crystal & symmetry & case & measured & theory & result \\
\hline
InGa₂AlAs₄ & Pm & point defect Se_As (next to 1 Al, 1 Ga and 2 In), Se doping level: 25% & - & DFT (PBEsol) & a 7.096 Å; lattice constant b 4.060 Å; c-axis lattice parameter 7.213 Å; average of the 4 shortest interatomic distances from the doping site 2.624 Å; atomic volume change ΔΩ/Ω0 2.794 % \\
BaSrTi₂O₆ (BST50) & P4mm & point defect F_O (site 2 of 4), 1 out of 24 & - & DFT (PBE) & a 3.978 Å; c-axis lattice parameter 8.054 Å; average nearest-neighbor distance at the doped site 2.128 Å; atomic volume change ΔΩ/Ω0 -0.830 % \\
zincblende cadmium sulfide & - & - & a = 5.82 Å (zincblende, 300 K) & DFT (PBEsol) & a 5.817 Å \\
HfZrSi₂O₈ & I4̄m2 & point defect Fe_Si (site 2 of 2), 1 out of 6 & - & DFT (PBE) & a 6.664 Å; c-axis lattice parameter 6.077 Å; average of the 4 shortest interatomic distances from the doping site 1.764 Å; atomic volume change ΔΩ/Ω0 1.460 % \\
FeMn & Pm3̄m & - & - & r2SCAN meta-GGA & a 2.989 Å; crystal density 6.892 g/cc; nearest-neighbor distance averaged over all atoms 2.588 Å; shortest interatomic distance d_min 2.588 Å \\
Mo2S3Te & P3m1 & - & - & PBE+D3(BJ) & a 3.231 Å; c-axis lattice parameter 12.47 Å \\
Sb₂STe₂ & - & point defect Zn_Sb (5-fold site) in a sheet, 1 out of 12 & - & DFT (PBE) & a 4.127 Å; lattice constant b 15.22 Å; thickness d from the bottommost to the topmost atom 7.193 Å; average of the 5 shortest interatomic distances from the doping site 3.182 Å; relative variation of the area per atom 0.500 % \\
ZrSnTe & P4/nmm & - & a = 4.06, c = 8.705 Å (single crystal, 296 K, single-crystal X-ray diffraction), density 7.826 g/cm³ (tetragonal, calculated from X-ray cell) & DFT (PBE) & a 4.097 Å; c-axis lattice parameter 8.769 Å; crystal density 7.614 g/cc; nearest-neighbor distance averaged over all atoms 3.014 Å; shortest interatomic distance d_min 2.897 Å \\
SrPbTi₂O₆ & I4mm & point defect Nb_Ti, 1 out of 6 & - & DFT (PBE) & a 5.622 Å; c-axis lattice parameter 7.960 Å; average of the 5 shortest interatomic distances from the doping site 1.996 Å; atomic volume change ΔΩ/Ω0 -2.128 % \\
beta-germanium nitride & P6₃/m & point defect O_N (site 1 of 2), 1 out of 24 & - & DFT (PBEsol) & a 8.093 Å; c-axis lattice parameter 3.100 Å; average of the 3 shortest interatomic distances from the doping site 1.922 Å; atomic volume change ΔΩ/Ω0 1.394 % \\
InAlPAs & Cm & - & - & DFT (PBEsol) & a 7.053 Å; lattice constant b 4.072 Å; c-axis lattice parameter 7.096 Å; crystal density 4.277 g/cc; nearest-neighbor distance averaged over all atoms 2.470 Å; mean Al–neighbor distance (4 nearest neighbors) 2.446 Å \\
HfZrTi2S8 & P2/m & - & - & PBE+D3(BJ) & a 6.059 Å; lattice constant b 3.504 Å; c-axis lattice parameter 11.25 Å; lattice parameter β (conventional cell) 90.02 degrees \\
MgGeO₃ (magnesium metagermanate) & Cm & - & MgGeO3 (ilmenite, R-3): density 4.97 g/cm³ & DFT (PBEsol) & a 12.45 Å; lattice constant b 2.982 Å; c-axis lattice parameter 6.044 Å; crystal density 4.424 g/cc; nearest-neighbor distance averaged over all atoms 1.839 Å; lattice parameter β (conventional cell) 104.1 degrees \\
CaCd₂P₂ & P3̄m1 & point defect As_P, 1 out of 12 & - & DFT (PBEsol) & a 4.256 Å; c-axis lattice parameter 6.942 Å; average of the 7 shortest interatomic distances from the doping site 2.824 Å; atomic volume change ΔΩ/Ω0 0.684 % \\
In₂GaAlN₄ & Pm & point defect As_N (site 4 of 4), 1 out of 16 & - & DFT (PBE) & a 5.530 Å; lattice constant b 3.405 Å; c-axis lattice parameter 5.954 Å; average of the 4 shortest interatomic distances from the doping site 2.434 Å; atomic volume change ΔΩ/Ω0 4.334 % \\
Ga₄As₃Bi & Pmm2 & point defect Si_As (site 1 of 2), Si doping level: 8.33% & - & DFT (PBEsol) & a 4.050 Å; lattice constant b 8.246 Å; c-axis lattice parameter 5.886 Å; average of the 4 shortest interatomic distances from the doping site 2.397 Å; atomic volume change ΔΩ/Ω0 -0.523 % \\
La₂MnFeSi₂ & P4̄m2 & - & - & DFT (PBE) & a 4.078 Å; c-axis lattice parameter 7.414 Å \\
zincblende zinc oxide & - & - & a = 4.47 Å (zinc-blende); ZnO (phase not stated): density 5.68 g/cm³ (single crystal, hexagonal, class 6mm) & DFT (PBEsol) & a 4.559 Å; crystal density 5.706 g/cc; nearest-neighbor distance averaged over all atoms 1.974 Å; shortest interatomic distance d_min 1.974 Å \\
2H delafossite copper indium oxide & - & point defect Cd_In, 1 out of 8 & - & DFT (PBE) & a 3.354 Å; c-axis lattice parameter 11.67 Å; average of the 6 shortest interatomic distances from the doping site 2.314 Å; atomic volume change ΔΩ/Ω0 0.787 % \\
Bi₃SbSe₃Te₃ & Pm & - & - & PBE+D3(BJ) & a 7.272 Å; lattice constant b 4.231 Å; c-axis lattice parameter 10.13 Å; crystal density 7.457 g/cc; nearest-neighbor distance averaged over all atoms 2.921 Å; lattice parameter β (conventional cell) 102.0 degrees \\
GaAlSb₂ & R3m & point defect Si_Ga, 1 out of 7 & - & DFT-LDA & a 4.313 Å; c-axis lattice parameter 21.19 Å; average of the 4 shortest interatomic distances from the doping site 2.623 Å; atomic volume change ΔΩ/Ω0 0.644 % \\
GaAlN₂ & R3m & point defect Sn_Ga (site 2 of 4), Sn doping level: 8.33% & - & r2SCAN meta-GGA & a 3.152 Å; c-axis lattice parameter 61.90 Å; average of the 4 shortest interatomic distances from the doping site 2.083 Å; atomic volume change ΔΩ/Ω0 1.797 % \\
Sr2OI2 & Ibam & - & a = 7.412, b = 12.955, c = 6.475 Å (173 K, diffraction, on the paper's own axes) & DFT (PBE) & a 7.746 Å; lattice constant b 13.04 Å; c-axis lattice parameter 6.543 Å; crystal density 4.473 g/cc; nearest-neighbor distance averaged over all atoms 2.804 Å; mean Sr–neighbor distance (2 nearest neighbors) 2.396 Å \\
WTiO₄ & Cmmm & - & - & DFT (PBE) & a 6.685 Å; lattice constant b 6.926 Å; c-axis lattice parameter 2.875 Å; crystal density 7.378 g/cc; nearest-neighbor distance averaged over all atoms 1.992 Å; shortest interatomic distance d_min 1.973 Å \\